Computed values

HSE06 run on cubic ZrOS finished: ΔEf = -2.7 eV/atom
r²SCAN run on SrMn2P2 [I4/mmm, #139] finished: density ρ = 4.36 g/cc, energy of cohesion = 4.00 eV/atom
HSE06 run on BaGa2Te4 [Cccm, #66] finished: calculated energy band gap = 1.2 eV
r²SCAN run on Co3V3O8 [Imm2] finished: net spin moment = 0.3 μ_B/atom
r2SCAN+rVV10 run on K2Mg(CO3)2 [R-3m, #166] finished: ΔEf = -2.1 eV/atom
r2SCAN+rVV10 run on RbOH [Cmc21] finished: degree of cancellation of the positive CTE contribution by negative thermal expansion (NTE) modes at T = 300 K, calculated with r2SCAN = 0.0 %
r²SCAN run on CaCuSnF [P4/nmm, #129] finished: mean atomic volume = 18 Å3/atom
r2SCANh run on zinc-blende CdS finished: calculated minimum direct band gap = 2.13 eV, density ρ = 4.74 g/cc, decomposition energy (negative if stable) = -431 meV per atom [observed: band gap 2.5 eV (cubic, direct), density 4.82 g/cm³ (cubic)]
r2SCAN+rVV10 run on Ga2Al2Te3Se [P3m1, #156] finished: net spin moment = 0.0 μ_B/atom
r²SCAN run on Tb2Pd7Au7 [P222, #16] finished: density ρ = 14.76 g/cc, decomposition energy (negative if stable) = 48 meV per atom, Fermi-level density of states = 0.38 per eV per atom
r2SCAN+rVV10 run on AgAu2I3 [C2/m, #12] finished: net spin moment = 0.0 μ_B/atom
r2SCAN+U run on NaFeOF2 [Pna21, #33] finished: ΔEf = -2.4 eV/atom
r²SCAN run on γ-CsPbI3 [Pnma] finished: r2SCAN-calculated ε_inf = 4.98
r²SCAN run on MgBrCl [P21/c, #14] finished: r2SCAN-calculated ε_inf = 3.03
HSE06 run on NiHfS2 [Pnma, #62] finished: bulk modulus K at the HSE06 level = 104 GPa, modulus of rigidity from HSE06 = 59 GPa, elastic modulus E at the HSE06 level = 148 GPa
r²SCAN run on EuRuIrAs2 [P4/nmm] finished: max. atomic moment = 6.85 μ_B, magnetization = 0.00 T, abs(P(EF)) = 0.0 %, energy gain of the FM state over the most stable alternative spin configuration = -1 meV per magnetic atom
r²SCAN run on Ti3MnN [Pm-3m, #221] finished: ΔEf = -0.9 eV/atom
HSE06 run on RbLiSb2O6 [P-31m] finished: calculated minimum direct band gap = 5.18 eV, density ρ = 4.46 g/cc, decomposition energy (negative if stable) = -28 meV per atom
PBE run on Cs2BeSiS4 [Fddd, #70] finished: net spin moment = 0.0 μ_B/atom
r²SCAN run on ZrWCoB6 [Pmma] finished: density ρ = 8.44 g/cc, decomposition energy (negative if stable) = 77 meV per atom, energy of cohesion = 6.65 eV/atom, Fermi-level density of states = 0.34 per eV per atom
r2SCAN+U run on LiCoCrO4 [Imma, #74] finished: max. atomic moment = 2.35 μ_B, magnetization = 0.00 T, energy gain of the FM state over the most stable alternative spin configuration = -3 meV per magnetic atom
r²SCAN run on TiPtAl [P63/mmc, #194] finished: net spin moment = 0.0 μ_B/atom
r2SCAN+U run on MoReN2F4 [Imm2] finished: mean atomic volume = 16 Å3/atom
r²SCAN run on C14 TiMn2 finished: mean atomic volume = 14 Å3/atom [observed: volume 13.27 Å³/atom (diffraction)]
r2SCAN+U run on Na2WTcO6 [P2/c, #13] finished: mean atomic volume = 11 Å3/atom
r2SCAN+U run on Nd2FeAlO6 [P21/c] finished: mean atomic volume = 11 Å3/atom
r2SCAN+U+rVV10 run on MnNbBr4 [P63mc] finished: max. atomic moment = 4.32 μ_B, magnetization = 0.00 T, energy gain of the FM state over the most stable alternative spin configuration = -63.1 meV per magnetic atom
r2SCAN+U+rVV10 run on Mn12F23 [Cmmm, #65] finished: ΔEf = -2.9 eV/atom
r2SCANh run on InSbO4 [P-421m, #113] finished: mean atomic volume = 12 Å3/atom
PBE run on CeIrAl4Si2 [P4/mmm, #123] finished: net spin moment = 0.0 μ_B/atom
PBE run on Ba2IrC2 [Pnma, #62] finished: density ρ = 7.03 g/cc, decomposition energy (negative if stable) = 159 meV per atom, energy of cohesion = 5.29 eV/atom, Fermi-level density of states = 0.43 per eV per atom
r2SCANh run on Sr2AlSbO6 [Fm-3m] finished: ΔEf = -2.8 eV/atom